Calculated properties

PET-OMAD-S+D3(BJ) (machine-learned potential) gives cubic BaTiO3 in Pm-3m a volume of 12 Å^3/atom. Experimentally, it has a volume of 13.14 Å³/atom (298 K, diffraction).
PBEsol predicts that InGa4P5 in R3m has a volume of 21 Å^3/atom.
PET-OMat-S (machine-learned potential) gives Mo6MnFeAl4 in I4mm a volume of 15 Å^3/atom.
PBE+D3 predicts that Li2ZnGe2O6 in P2 has a volume of 15 Å^3/atom.
PBE predicts that L21 LuCu2In has a volume of 18 Å^3/atom. In experiments on LuCu2In (Fm-3m), the volume is 17.24 Å³/atom (diffraction).
PBEsol predicts that RbAu4In2 in I4/mcm has a volume of 23 Å^3/atom. In the lab, it shows a volume of 23.06 Å³/atom (293 K, diffraction).
PBEsol gives ordered In0.5Ga0.25Al0.25Sb0.75As0.25 in Amm2 a volume of 30 Å^3/atom.
PBEsol gives InSi2NbO8 in I-4m2 a volume of 11 Å^3/atom.